[LDA] SbNbO4 (space group Cmmm): calculated energy band gap = 0.32 eV; vs experiment: SbNbO4 (Pna21): band gap 3.1 eV (powder)
[PBE] FeCo2PtAl8 (space group P4/mmm), at 4 gigapascals: calculated energy band gap = 0.00 eV
[MACE-MPA-0 (machine-learned potential)] TiNiSi4 (space group R-3m), ε_[11-20] = +1%, uniaxial: average volume per atom = 14.8 Å^3/atom
[PBEsol] SrNb2O6 (space group P4/mmm), (001) in-plane biaxial strain of +0.75%: wavenumber of the lowest-lying optical phonon at the Brillouin zone centre (negative if imaginary) = -157.6 cm-1, ⟨ε_∞⟩ = 6.137, polarization-averaged long-wavelength refractive index = 2.477, optical birefringence (extraordinary minus ordinary) = -0.024
[MACE-MPA-0 (machine-learned potential)] MnMg2S3 (space group I-4m2): Debye temperature Θ_D from the average sound velocity = 296.7 K
[PBE] ordered Zr0.5Ti0.5O2 (space group I-4m2), (001) in-plane biaxial strain of +1.6% (remark: without LO-TO splitting): highest Γ-point phonon frequency = 601 cm-1; vs experiment: unstrained Zr0.5Ti0.5O2 (zirconium titanate, Zr/Ti disordered, Pbcn): highest zone-centre phonon 790 cm⁻¹ (powder, Raman spectroscopy)
[PBEsol] double perovskite Ba2ZnWO6 (remark: without LO-TO splitting): highest Γ-point phonon frequency = 810 cm-1; vs experiment: highest zone-centre phonon 822 cm⁻¹ (powder, Raman)
[PBEsol] Au2AlSn (space group P-6m2), -2.25% uniaxial strain along [0001], other dimensions held: wavenumber of the lowest-lying optical phonon at the Brillouin zone centre (negative if imaginary) = 48.62 cm-1
[PBE] NaCl-type YSb: N(E) within ~0.2 eV of E_F = 0.144 states/eV per atom
[r2SCAN] KF (space group Fm-3m), at 5 GPa (remark: doubtful): m_h* (harmonic average over directions) = 2.535 m0
[Tersoff (force field)] Si7C (space group P3m1), ε_[11-20] = +1.6%, uniaxial: strain energy = 1.770 meV per atom, uniaxial stress (+ tensile, − compressive) = 2.043 GPa
[PBEsol] InBN2 (space group R-3m): m_h* (harmonic average over directions) = 0.468 m0
[r2SCAN] cubic SrSnO3, at 4 gigapascals (remark: doubtful): m_h* (harmonic average over directions) = 1.006 m0
[PBE] wurtzite ZnTe (remark: without LO-TO splitting): highest Γ-point phonon frequency = 170 cm-1; vs experiment: ZnTe (zinc blende, F-43m): highest zone-centre phonon 177 cm⁻¹ (single crystal, 300 K, off-resonance Raman)
[PBE] delta-TaN (space group Fm-3m): N(E) within ~0.2 eV of E_F = 0.425 states/eV per atom, VRH shear modulus G = 118.4 GPa, polycrystalline Young's modulus (Hill) = 317.6 GPa, elastic constant C11 = 720.3 GPa, elastic constant C12 = 139.6 GPa, elastic constant C44 = 58.27 GPa; vs experiment: TaN (hexagonal): Young's modulus 590 GPa
[PBEsol] BaAg2As2 (space group I4/mmm): lattice parameter along the a axis = 4.487 Å, unit-cell parameter c = 11.25 Å, ρ = 7.374 g/cc, nearest-neighbor distance averaged over all atoms = 2.821 Å, smallest first-neighbour distance of arsenic = 2.638 Å, longest As–neighbour distance in the first coordination sphere = 2.695 Å; vs experiment: a = 4.603, c = 10.867 Å (295 K, diffraction)